First-principles data

| Crystal | Symmetry | Case | lab value | Theory | Remark | Theoretical band gap [eV] |
|---|---|---|---|---|---|---|
| CaMnF6 | R-3 | uniaxially strained by -1.5% along [0001] | - | HSE06 | - | 5.64 |
| Cu6In2N | Fm-3m | - | - | HSEsol | - | 0.00 |
| MnCuAl | P4/nmm | - | - | WC | - | 0.00 |
| BaAu | R-3m | keeping the BaIr lattice | - | HSE06 | - | 0.00 |
| hexagonal tungsten disilicide | P6222 | ε_biax = +2% in the (10-10) plane, all other strains zero | WSi2 (hexagonal, P6222): band gap 0.4 eV (film, resistivity vs temperature) | LDA (VWN) | doubtful: the gap is so narrow that the bands may be crossed or inverted | 0.02 |
| Ca2Hf3ZrIr4 | C222 | - | - | r2SCAN+SOC | - | 0.00 |
| RuGa2Al6 | P-62m | - | - | HSE06 | - | 0.00 |
| Ba3La4O9 | R3 | - | - | AM05 | - | 3.07 |
| Cd2Sn2As2BiSb | C2 | - | - | CAM-B3LYP | - | 1.81 |
| tetragonal SRO | I4/mcm | uniaxially strained by -2% along [001] | unstrained SrRuO3 (Pnma): band gap 0 eV (a metal, no gap) | PBEsol+DMFT | - | 0.00 |
| Ti3HfAl8 | P3m1 | - | - | BEEF-vdW | - | 0.00 |
| HfNbVN3 | Cm | - | - | HSE12s | - | 0.00 |